K2ScInO4 [P-3m1] (1:1 superlattice) was studied in HSE06, where its median of the optical transition energies equals 10.45 eV. Within PET-OMAD-S (machine-learned potential), A15 V3Pt [Pm-3n] is found to have a volume of 13.4 Å3/atom. In experiments on V3Pt (Pm-3n), the volume is 13.89 Å³/atom (diffraction). Within optPBE-vdW, purple plague (AuAl2) [Fm-3m] is found to have a volume of 18.7 Å3/atom. Measurements on it find a volume of 18.00 Å³/atom (diffraction). Within HSE06, ordered LiTa0.5Nb0.5O2 [P-3m1] (2:2 superlattice) is found to have a volume of 9.4 Å3/atom. Within PBEsol, Cs2AuCuSe2 [C2/m] is found to have a volume of 36.8 Å3/atom. MoSi2-type Ti2Zn was studied in HSE06 (remark: doubtful: it includes the strain energy of another functional's geometry), where its E_f equals -0.16 eV per atom. HfMn2P2 [I4/mmm] was studied in RPA@r2SCAN, where its E_f equals -0.73 eV per atom. Within HSE06+BSE, NaScS2 [P3m1] is found to have a binding energy Eb of the lowest-energy direct exciton of 0.405 eV, an onset energy of strong light absorption (abs. coeff. 10/μm) of 2.871 eV, a reflectance at 589 nm of 21.62 % and a real refractive index (589 nm) of 2.738. Within r2SCAN, Ru2Ge [Pnma] is found to have an E_f of -0.08 eV per atom. Within PBEsol, ordered Ba0.5Sr0.5S3 [C2] (1:1 superlattice) is found to have an E_f of -1.09 eV per atom. magnesium metastannate [Cmcm] was studied in MS0, where its volume equals 10.8 Å3/atom. CsKCAs2 [Cm] (3:3 superlattice) was studied in PBEsol, where its volume equals 34.9 Å3/atom.